1. CoPd$_2$Ni in Cm: PBEsol avg. NN distance at the Pd site (12 neighbors) 2.635 Å
2. chromium orthoniobate in Cmmm: RPBE calculated E$_g$ 0.00 eV; vs measured: CrNbO4 (alloy, P42/mnm): band gap = 2.39 eV (UV-vis diffuse reflectance)
3. CaPt$_5$ in P6/mmm, +2% (11$\bar{2}$0) biaxial strain: PBEsol out-of-plane strain normal to (11$\bar{2}$0) -1.581 %
4. Ga$_3$ScO$_6$ in R32: GFN1-xTB (tight binding) volume per atom 10.1 Å3/atom
5. AuGaBr$_4$ in C2/m: PBE+D3(BJ) (remark: doubtful) average nearest-neighbor distance 2.387 Å
6. Pd in Im-3m: EAM (force field) volume per atom 14.7 Å3/atom; vs measured: Pd (Fm-3m): volume = 14.71 Å³/atom (diffraction)
7. CuCo$_4$AlSe$_8$ in F$\bar{4}$3m, -1% [111] uniaxial strain: PBEsol calculated E$_g$ 0.23 eV
8. Pd$_2$Co$_3$ in R$\bar{3}$m: PBEsol volume per atom 12.3 Å3/atom
9. lutetium orthoaluminate in C2/m: HSE06@PBE calculated E$_g$^dir 6.056 eV
10. InGa$_2$AlP$_4$ in Cm: PET-MAD-S 1.6+D3(BJ) (machine-learned potential) volume per atom 21.3 Å3/atom
11. TiPtSi in F$\bar{4}$3m, +0.5% [001] uniaxial strain: CHGNet 0.3.0 (machine-learned potential) elastic strain energy 0.003 meV per atom, σ (uniaxial, tension positive) 0.008 GPa
12. HfWO$_5$ in Pmn2$_1$, pressure: 6 GPa: PET-OMAD-S (machine-learned potential) volume per atom 13.6 Å3/atom
13. calcite-type indium(III) borate in R$\bar{3}$c: PET-OMAD-S (machine-learned potential) volume per atom 10.5 Å3/atom; vs measured: volume = 10.36 Å³/atom (296 K, diffraction)
14. InSbS$_3$, sheet: PBEsol formation energy -0.42 eV per atom
15. Ge$_2$SiC in Pmm2: PET-MAD-S 1.6 (machine-learned potential) (remark: doubtful: it relaxed to a cell whose proportions differ from the given one's by over 8%) formation energy 0.39 eV per atom
16. Hf$_2$TiO$_6$ in P$\bar{3}$m1, at the lattice parameters of Hf$_2$ZrO$_6$: PW91 electron effective mass 2.35 m_0
17. MgHg2S2Se in P3m1: SevenNet-0 (machine-learned potential) (remark: without LO-TO splitting) highest optical phonon frequency at Γ 275 1/cm
18. AgCuAl$_2$ in P$\bar{6}$m2, -1% (0001) biaxial strain: r2SCAN density of states within about 0.2 eV of the Fermi energy 0.208 states/eV per atom, mean in-plane normal stress in the tension-positive convention -2.489 GPa
19. YScGa$_4$N$_6$ in Cm, -0.8% (100) biaxial strain: MS2 calculated E$_g$ 2.84 eV
20. Y3In2GaN6 in P4mm: PBE volume per atom 13.6 Å3/atom
21. Ge$_5$Si$_7$ in Cm: PBE calculated E$_g$ 0.57 eV
22. Sc$_3$GaO$_6$ in R3, -1.5% (11$\bar{2}$0) biaxial strain: vdW-DF (remark: doubtful) hole effective mass m$_h$* harmonically averaged over directions 1.415 m_0
23. hafnium(IV) silicate in P$\bar{4}$2$_1$m, pressure: 10 GPa: LDA hole effective mass m$_h$* harmonically averaged over directions 2.068 m_0
24. Sn3S2Se4 in P3m1, -0.75% uniaxial strain along [1-100]: HSE06@PBE calculated E$_g$ 1.21 eV